## antiperovskite SnSr3O
N12 results
formation energy: -1.40 eV/atom

## Nb2NiPt in P2/m, 4 + 4 superlattice
PET-OMat-S (machine-learned potential) results
formation energy: -0.37 eV/atom

## RbKCdO2 in I4mm
SCAN+rVV10 results
remark: doubtful: it includes the strain energy of another functional's geometry
formation energy: -1.26 eV/atom

## AgCu3Au3In in P-6m2, 3 + 3 superlattice
GGA-PBEsol results
formation energy: -0.02 eV/atom

## Sr2InSi (strontium indium silicide) in Amm2
LDA results
remark: doubtful: it includes the strain energy of another functional's geometry
formation energy: -0.46 eV/atom

## intermetallic Zr2Pd4ZnGa in P-3m1, superlattice with a 1 + 1 repeat
HSE results
remark: doubtful: it includes the strain energy of another functional's geometry
formation energy: -0.84 eV/atom

## intermetallic NbRu3 in P63/mmc
GGA-PBEsol results
formation energy: -0.12 eV/atom

## intermetallic TiPd2 in I4/mmm
GGA-PBEsol results
formation energy: -0.64 eV/atom

## SrCaVO3 (strontium calcium vanadium oxide) in P2/c, superlattice with a 2 + 2 repeat
r²SCAN results
remark: not the ground state
formation energy: -2.72 eV/atom

## Ta2Mo3W3 in Pmmn, 2 + 2 superlattice
GGA-PBEsol results
formation energy: -0.11 eV/atom

## lanthanum sulfofluoride in P4/nmm
HSE results
formation energy: -3.34 eV/atom

## calcium disilicide in I41/amd
optB86b-vdW results
remark: doubtful: it includes the strain energy of another functional's geometry
formation energy: -0.41 eV/atom
observed: CaSi2 (6-layer polytype, R-3m): formation enthalpy -113.4 kJ/mol, or -0.3918 eV/atom (powder, 298 K, Knudsen effusion mass spectrometry and microbalance)